DFT-LDA run on tetragonal Co2ZrSi2 (I4/mmm) finished: V/N = 12.8 Å^3/atom
DFT (PBEsol) run on MnP-type PdGe (Pnma) finished: V/N = 15.8 Å^3/atom; vs experimental value: volume 15.75 Å³/atom (diffraction)
DFT (PBEsol) run on rhombohedral Li2NbBiO6 (R-3) finished: V/N = 11.2 Å^3/atom
MACE-MPA-0 (machine-learned potential) run on rock-salt BaS finished: V/N = 33.8 Å^3/atom; vs experimental value: volume 32.58 Å³/atom (diffraction)
SevenNet-l3i5 (machine-learned potential) run on orthorhombic SrNi2As2 (Fmmm) finished: V/N = 18.0 Å^3/atom
SevenNet-l3i5 (machine-learned potential) run on tetragonal Co2NiAl (I4/mmm) finished: V/N = 11.4 Å^3/atom
MACE-MPA-0 (machine-learned potential) run on La2TaNbO8 (P2) finished: V/N = 14.1 Å^3/atom
EAM (force field) run on fct CoPt finished: V/N = 12.9 Å^3/atom; vs experimental value: volume 13.34 Å³/atom (diffraction)
rigid-ion Morse (force field) run on tetragonal SrTiO3 (remark: doubtful) finished: V/N = 12.1 Å^3/atom; vs experimental value: volume 11.84 Å³/atom (diffraction)
PET-OMAD-S (machine-learned potential) run on monoclinic Ga2GeSiO7 (Cm) finished: V/N = 11.0 Å^3/atom
SevenNet-l3i5+D3(BJ) (machine-learned potential) run on SnSSe (Cm) finished: V/N = 24.5 Å^3/atom
PBEsol+D3(BJ) run on cubic Cs2TlInF6 (Fm-3m) finished: V/N = 20.3 Å^3/atom
BKS (force field) run on moganite (SiO2) (remark: doubtful) finished: V/N = 12.1 Å^3/atom; vs experimental value: volume 12.67 Å³/atom (298 K, diffraction)
DFT (PBE) run on tetragonal Sr2ZrTiO6 (P4mm) finished: V/N = 13.6 Å^3/atom
DFT-LDA run on defect pyrochlore CsW2O6 finished: V/N = 15.1 Å^3/atom
DFT (PBEsol) run on β-Lu2Si2O7 finished: V/N = 12.6 Å^3/atom; vs experimental value: volume 12.51 Å³/atom (293 K, diffraction)
optB86b-vdW run on hexagonal LaCu2Ni3 (P6/mmm) finished: V/N = 14.5 Å^3/atom
DFT (PBEsol) run on tetragonal W7Mo (P-4m2) finished: V/N = 15.9 Å^3/atom
DFT (PBE) run on NbWSi4 (Cmmm) finished: V/N = 14.2 Å^3/atom
DFT (PBE) run on rhombohedral NaSn2As2 (R-3m) finished: V/N = 26.7 Å^3/atom; vs experimental value: volume 25.55 Å³/atom (diffraction)
DFT (PBEsol) run on monoclinic CoCu4 (C2/m) finished: V/N = 11.1 Å^3/atom
MACE-MPA-0 (machine-learned potential) run on orthorhombic Cs2Pb2Cl3I3 (Pmmm) finished: V/N = 45.2 Å^3/atom
DFT (PBE) run on rhombohedral Cd2MgZnSn4O12 (R3) finished: V/N = 12.7 Å^3/atom
DFT (PBE) run on 4H-Cu finished: V/N = 12.0 Å^3/atom; vs experimental value: Cu (Fm-3m): volume 11.60 Å³/atom (diffraction)